First-principles data

## tungsten(IV) sulfide (P6$_{3}$/mmc), temperature: 300
Boltzmann equation in r²SCAN+rVV10 results
remark: relaxed again to a volume 8% larger than its try's
average lattice thermal conductivity at 300 K (r2SCAN+rVV10): 136.2 W m⁻¹ K⁻¹
smallest eigenvalue of the κ$_{L}$ tensor at 300 K (r2SCAN-BTE): 3.87 W m⁻¹ K⁻¹
highest-to-lowest directional ratio of lattice thermal conductivity κ$_{l}$ at 300 K obtained by solving the BTE with r2SCAN force constants: 52.33
mean relative phonon linewidth at 300 K (BTE, r2SCAN): 0.13 %
wave-like tunneling fraction of the lattice thermal conductivity at 300 K from the Boltzmann transport equation with r2SCAN: 0.02 %
experimental value: thermal conductivity 53 W/(m K) (bilayer)

## WO2 (P63/mmc), temperature: 300
Boltzmann equation in r²SCAN+D4 results
average lattice thermal conductivity at 300 K (r2SCAN+rVV10): 176.3 W m⁻¹ K⁻¹
smallest eigenvalue of the κ$_{L}$ tensor at 300 K (r2SCAN-BTE): 2.68 W m⁻¹ K⁻¹
highest-to-lowest directional ratio of lattice thermal conductivity κ$_{l}$ at 300 K obtained by solving the BTE with r2SCAN force constants: 98.11
mean relative phonon linewidth at 300 K (BTE, r2SCAN): 0.35 %
wave-like tunneling fraction of the lattice thermal conductivity at 300 K from the Boltzmann transport equation with r2SCAN: 0.01 %

## MoB$_{2}$Te$_{4}$ (P$\bar{6}$m2), temperature: 300
Boltzmann equation in r²SCAN+rVV10 results
average lattice thermal conductivity at 300 K (r2SCAN+rVV10): 35.7 W m⁻¹ K⁻¹
smallest eigenvalue of the κ$_{L}$ tensor at 300 K (r2SCAN-BTE): 1.32 W m⁻¹ K⁻¹
highest-to-lowest directional ratio of lattice thermal conductivity κ$_{l}$ at 300 K obtained by solving the BTE with r2SCAN force constants: 40.13
mean relative phonon linewidth at 300 K (BTE, r2SCAN): 0.33 %
wave-like tunneling fraction of the lattice thermal conductivity at 300 K from the Boltzmann transport equation with r2SCAN: 0.09 %

## NbTiCsO$_{5}$ (Pnma), temperature: 300
Boltzmann equation in r²SCAN+rVV10 results
average lattice thermal conductivity at 300 K (r2SCAN+rVV10): 2.68 W m⁻¹ K⁻¹
smallest eigenvalue of the κ$_{L}$ tensor at 300 K (r2SCAN-BTE): 1.10 W m⁻¹ K⁻¹
highest-to-lowest directional ratio of lattice thermal conductivity κ$_{l}$ at 300 K obtained by solving the BTE with r2SCAN force constants: 4.51
mean relative phonon linewidth at 300 K (BTE, r2SCAN): 2.67 %
wave-like tunneling fraction of the lattice thermal conductivity at 300 K from the Boltzmann transport equation with r2SCAN: 14.19 %

## CsAg3Hg2SnAs4Se12 (C2), temperature: 300
Boltzmann equation in r²SCAN+rVV10 results
average lattice thermal conductivity at 300 K (r2SCAN+rVV10): 0.26 W m⁻¹ K⁻¹
smallest eigenvalue of the κ$_{L}$ tensor at 300 K (r2SCAN-BTE): 0.24 W m⁻¹ K⁻¹
highest-to-lowest directional ratio of lattice thermal conductivity κ$_{l}$ at 300 K obtained by solving the BTE with r2SCAN force constants: 1.21
mean relative phonon linewidth at 300 K (BTE, r2SCAN): 5.60 %
wave-like tunneling fraction of the lattice thermal conductivity at 300 K from the Boltzmann transport equation with r2SCAN: 50.00 %

## aluminium antimonide (P6$_{3}$mc), temperature: 300
Boltzmann equation in r²SCAN+rVV10 results
average lattice thermal conductivity at 300 K (r2SCAN+rVV10): 44.3 W m⁻¹ K⁻¹
smallest eigenvalue of the κ$_{L}$ tensor at 300 K (r2SCAN-BTE): 39.95 W m⁻¹ K⁻¹
highest-to-lowest directional ratio of lattice thermal conductivity κ$_{l}$ at 300 K obtained by solving the BTE with r2SCAN force constants: 1.16
mean relative phonon linewidth at 300 K (BTE, r2SCAN): 0.19 %
wave-like tunneling fraction of the lattice thermal conductivity at 300 K from the Boltzmann transport equation with r2SCAN: 0.16 %
experimental value: AlSb (F-43m): thermal conductivity 57 W/(m K) (300 K, handbook value)

## Al$_{2}$PdTe$_{4}$ (I4/m), temperature: 300
Boltzmann equation in r²SCAN+rVV10 results
remark: relaxed again to a volume 9% larger than its try's
average lattice thermal conductivity at 300 K (r2SCAN+rVV10): 6.1 W m⁻¹ K⁻¹
smallest eigenvalue of the κ$_{L}$ tensor at 300 K (r2SCAN-BTE): 5.85 W m⁻¹ K⁻¹
highest-to-lowest directional ratio of lattice thermal conductivity κ$_{l}$ at 300 K obtained by solving the BTE with r2SCAN force constants: 1.12
mean relative phonon linewidth at 300 K (BTE, r2SCAN): 1.02 %
wave-like tunneling fraction of the lattice thermal conductivity at 300 K from the Boltzmann transport equation with r2SCAN: 0.63 %

## ZnCoS2 (P-4m2), temperature: 300
Boltzmann equation in r²SCAN+rVV10 results
remark: without scattering by spins
average lattice thermal conductivity at 300 K (r2SCAN+rVV10): 43.6 W m⁻¹ K⁻¹
smallest eigenvalue of the κ$_{L}$ tensor at 300 K (r2SCAN-BTE): 40.22 W m⁻¹ K⁻¹
highest-to-lowest directional ratio of lattice thermal conductivity κ$_{l}$ at 300 K obtained by solving the BTE with r2SCAN force constants: 1.12